Computed values

[RPBE] jalpaite CuAg3S2: calculated band gap = 0.28 eV [expt.: optical gap = 1.05 eV (at room temperature, by diffuse reflectance, on a powder)]